Computed values

compound & symmetry & system & measured & method & remark & result \\
\hline
In3 Se4 & No. 166 & - & - & r2SCAN+rVV10 & - & shear modulus 20 GPa; Young's modulus (Y) 51 GPa \\
In5 Pt3 Y2 & No. 36 & (151)-oriented surface & - & r2SCAN & - & surface formation energy 1.1 J m⁻² \\
Sn24Ge7O36(CO4) & P1 & - & - & r2SCANh & - & formation energy per atom -1.4 eV/atom \\
Co5Al & P-62m & - & - & r2SCAN & - & bulk modulus 202 GPa \\
Al19 Co6 & No. 12 & - & - & r2SCAN & - & average formation energy E_f for a vacancy set 0.34 eV \\
K3 O8 V3 & No. 164 & - & - & r2SCAN+rVV10 & - & formation energy per atom -2.6 eV/atom \\
Ba7 Lu1 O32 W8 & No. 82 & (112)-oriented surface & - & r2SCAN & - & surface formation energy 0.5 J m⁻² \\
Ca1 H2 Rh1 & No. 123 & (101)-oriented surface & - & RPBE & on the CaRhH side of (101), nearest to Rh & DFT-RPBE H₂ dissociation barrier starting from the gas-phase molecule 0.18 eV; RPBE transition-state energy for H₂ dissociation 0.18 eV \\
Al7 N16 Sc1 Ti8 & No. 2 & - & - & r2SCAN & - & formation energy per atom -1.6 eV/atom \\
Ba2 Mn1 Se3 & No. 62 & - & - & r2SCAN+rVV10 & - & bulk modulus 42 GPa \\
Fe2 Nb5 Se20 V1 & No. 6 & (101̄)-oriented surface & - & r2SCAN+rVV10 & - & surface formation energy 0.2 J m⁻² \\
Sc8 Te3 & No. 12 & - & - & r2SCAN+rVV10, with faces that a learned potential relaxed and DFT didn't & - & energy of formation of a 5 nm nanocrystal based on surface slabs optimised with an ML potential instead of DFT -0.556 eV/atom \\
Ca1 Ni4 P3 & No. 123 & - & - & r2SCAN & - & theoretical density 5.80 g cm⁻³; atomisation energy per atom 4.61 eV/atom; density of states at the Fermi energy 0.587 per eV per atom \\
Na2Ca3Si3O10 & C2/c & - & - & r2SCAN & - & bulk modulus 81 GPa \\
N1 Ni3 Zn1 & No. 221 & (211)-oriented surface, non-spin-polarized & - & r2SCAN & - & surface formation energy 1.9 J m⁻² \\
K2TeS3 & P21/c & - & - & r2SCAN & - & theoretical density 2.59 g cm⁻³; energy relative to competing phases -74 meV/atom; atomisation energy per atom 3.02 eV/atom \\
Y2Zr2N3 & C2/m & - & - & r2SCAN & - & formation energy per atom -1.7 eV/atom \\
Mo4 O15 Y2 & No. 14 & - & optical gap 3.5 eV (roughly, from a Tauc plot for an indirect gap, at an unstated temperature, by diffuse reflectance, on a powder) & G0W0 with spin-orbit coupling & - & calculated Eg 5.8 eV \\
Cu3 Ti1 Zn1 & No. 63 & - & - & r2SCAN & - & bulk modulus 148 GPa \\
Cd2ZnTe2S & Cmc21 & - & - & G0W0 with spin-orbit coupling & - & calculated Eg 2.0 eV \\
Cr1 O14 P4 V1 & No. 1 & (010)-oriented surface & - & r2SCAN+U+rVV10 & may be polar & surface formation energy 0.9 J m⁻² \\
Mn2Fe(CN)6 & P-31m & interstitial F & - & r2SCAN & - & volume change on inserting one F atom -5.5 Å^3; net cell magnetic moment change ΔM for one added F atom 1 μB \\
Ga1 Ni6 Si1 & No. 123 & - & - & r2SCAN & - & volume 11 Å^3/atom \\
Bi1 O9 V3 & No. 20 & - & - & r2SCAN & - & ε∞ (r2SCAN) 4.41 \\
Co1 Ge1 Sc1 & No. 62 & non-spin-polarized & - & r2SCAN & - & volume 15 Å^3/atom \\
N2 Zr5 & No. 15 & - & - & r2SCAN+rVV10 & - & magnetic moment 0.0 Bohr magnetons per atom \\
TaSi & Pnma & - & - & r2SCAN & - & theoretical density 11.46 g cm⁻³; energy relative to competing phases 150 meV/atom; atomisation energy per atom 6.70 eV/atom; density of states at the Fermi energy 0.49 per eV per atom \\
In31GaO48 & R3 & - & - & r2SCANh & - & calculated Eg 2.7 eV \\
base-centered orthorhombic (BCO) nitinol & - & - & TiNi (phase not stated): bulk modulus 140 GPa & r2SCAN & - & bulk modulus 168 GPa \\
Li6 O7 Zr2 & No. 15 & - & - & G0W0 with the Bethe-Salpeter equation (from r2SCAN) & - & calculated optical band gap (G0W0-BSE) 5.82 eV; lowest G₀W₀-BSE excitation energy at Q = 0 5.87 eV; calculated exciton binding energy included in the optical gap 0.76 eV \\
La4 S1 Sb3 & No. 13 & (101̄)-oriented surface & - & r2SCAN & on (10−1), N next to La, H to La and Sb & energy barrier for NH₃ dissociation from the molecularly adsorbed state (r²SCAN) 1.48 eV; r²SCAN barrier height Eb for dissociative chemisorption of gaseous NH₃ 0.62 eV; energy of dissociatively adsorbed NH₃ with adjacent fragments, using the r²SCAN functional 0.43 eV; r2SCAN transition-state energy for NH₃ dissociation 0.62 eV \\
Ba1 Cs1 I3 & No. 63 & - & - & r2SCAN+rVV10 & - & magnetic moment 0.0 Bohr magnetons per atom \\